r2SCAN+rVV10 gives GaAl4Sb5 in Imm2 a crystal density of 4.50 g/cm³, an energy above the lowest-energy combination of other phases of 2 meV atom⁻¹ and a cohesive energy of 3.42 eV per atom.
r2SCAN+rVV10 gives triclinic ZnIn3AsSe4 in P1 an elongation of the crystal's equilibrium form of 1.11, an equilibrium morphology flatness of 1.04, an area fraction of the dominant facet family in the Wulff shape of 15 % and a sphericity Ψ of the equilibrium particle shape of 0.94.
the study of a defect in HSE06 (with r2SCAN's lattice and size correction) predicts that the La_Ba defect in rhombohedral Ba4ZrO6 in R-3c has a donor level below the CBM (HSE06) of 0.36 eV and a HSE06 trap depth of the deepest defect level, relative to the nearest band edge of 0.36 eV.
r2SCAN+rVV10 gives orthorhombic Ca2BeAsP in Cmc2_1 a shear modulus G of 34 GPa and an E-modulus of 84 GPa.
derived from HSE06, and from the study of doping limits (r2SCAN+rVV10, against HSE06's band edges) predicts that tetragonal Ga2TeS2 in I4_1md has an energy difference between the n-type and p-type doping limits of 2.52 eV.
r2SCAN gives monoclinic Sc4HfN5 in C2/m a shear modulus G of 178 GPa and an E-modulus of 423 GPa.
r2SCAN+rVV10 gives monoclinic Al2GeI8 in C2/m a bulk modulus of 10 GPa.
r2SCAN gives orthorhombic BaAu2Ga2 in Pnma a shear modulus G of 18 GPa and an E-modulus of 49 GPa.
r2SCAN+rVV10 predicts that orthorhombic BiSnSe2I in Pnma has a crystal density of 6.30 g/cm³, an energy above the lowest-energy combination of other phases of 31 meV atom⁻¹ and a cohesive energy of 3.03 eV per atom.
r2SCANh predicts that triclinic Ga18O18(AsO4)5(PO4) in P1 has a calculated band gap including spin-orbit coupling of 4.58 eV, a crystal density of 5.16 g/cm³ and an energy above the lowest-energy combination of other phases of 13 meV atom⁻¹.
r2SCAN+rVV10 gives the (0 1 0) surface of triclinic Tl3SiTe3 in P-1 a surface formation energy of 0.3 J/m^2.
r2SCAN predicts that trigonal Fe2GaO6 in P321 has a maximum atomic magnetic moment μ_max of 2.89 Bohr magnetons, a net magnetization of 0.00 T, a modulus of the electron spin polarization P(EF) of 0.00 % and an energy by which FM order is favored over the best competing order of -15 meV per magnetic atom.
r2SCAN gives the (121) surface of CaSiO3 in Imma a surface formation energy of 0.8 J/m^2.
r2SCAN gives tetragonal Cu15Au4Ge in P4/mmm a shear modulus G of 47 GPa and an E-modulus of 129 GPa.
r2SCAN gives the (10-12) surface of hexagonal ZrBe2 in P6/mmm a work function Φ of 3.7 eV.
a learned potential, on slabs that it relaxed and DFT didn't gives tetragonal Sc11Ge10 in I4/mmm an area-weighted surface energy of the Wulff shape (MLIP-relaxed slabs, no DFT relaxation) of 1.44 J/m^2, a Wulff area fraction of the main facet family from slabs relaxed with a machine-learning potential but not with DFT of 20 %, a flatness of the Wulff construction from slabs optimized with a machine-learned interatomic potential and not with DFT of 1.083, a Wulff shape elongation (MLIP-relaxed slabs, no DFT relaxation) of 1 and an ECS sphericity from MLFF-relaxed slabs without DFT relaxation of 0.98.
HSE06 predicts that SrCuSeF in P4/nmm (remark: or more) has a largest eigenvalue of the HSE06 hole effective mass tensor of 50 m_0.
r2SCAN gives monoclinic Cu2CdGeSe3S in Cm a crystal density of 5.43 g/cm³, an energy above the lowest-energy combination of other phases of 9 meV atom⁻¹ and a cohesive energy of 3.35 eV per atom.
r2SCAN with independent particles and HSE06's gap, at long wavelengths gives orthorhombic CdInAlO4 in Cmcm (gap: HSE06, wavelength: 589, thickness: 500) a static refractive index in the independent-particle approximation of 1.89 and a long-wavelength birefringence in the independent-particle approximation of 0.053.
r2SCAN+rVV10 gives monoclinic MoTe2 a volume per atom of 26 A^3/atom. Measurements on MoTe2 (P63/mmc) find a volume of 24.96 Å³/atom (diffraction).
r2SCANh predicts that triclinic Ag8Cd3Zn12BeGa8S32 in P1 has a magnetic moment per atom of 0.0 μ_B/atom.
r2SCAN predicts that trigonal Nb7S8 in P3m1 has a calculated band gap of 0.0 eV.
RPBE gives the (1 1 0) surface of orthorhombic NbGaSi in Fdd2 (slab: large) an O adsorption energy (RPBE) of -1.111 eV.
r2SCAN predicts that the (11-21) surface of hexagonal Zr6RhTe2 in P-62m has a surface formation energy of 1.5 J/m^2.
r2SCAN+rVV10 gives rhombohedral Cs2AgAl3F12 in R-3m a volume per atom of 14 A^3/atom.
r2SCAN+rVV10 gives orthorhombic Sc5Co2In4 in Pbam a maximum atomic magnetic moment μ_max of 1.01 Bohr magnetons, a net magnetization of 0.00 T, a modulus of the electron spin polarization P(EF) of 0.00 % and an energy by which FM order is favored over the best competing order of -10 meV per magnetic atom.
r2SCAN predicts that corundum-type Ti2O3 has a heat of formation of -3.2 eV per atom. When Ti2O3 (R-3c) is measured, the formation enthalpy is -1521.6 kJ/mol, or -3.1541 eV/atom (298 K).
r2SCAN gives Fe2CoGe in Pmmn a bulk modulus of 152 GPa.
r2SCANh predicts that monoclinic AgCu7Ga8O16 in C2/m has a calculated band gap including spin-orbit coupling of 2.08 eV, a crystal density of 6.48 g/cm³ and an energy above the lowest-energy combination of other phases of 15 meV atom⁻¹.
r2SCAN gives the (1 0 3) surface of tetragonal Co2Be in I4/mmm a work function Φ of 5.1 eV.
r2SCAN gives TlSe-type InGaTe2 a magnetic moment per atom of 0.0 μ_B/atom.
r2SCAN gives rhombohedral Sr3PbNiO6 in R-3c a heat of formation of -2.2 eV per atom.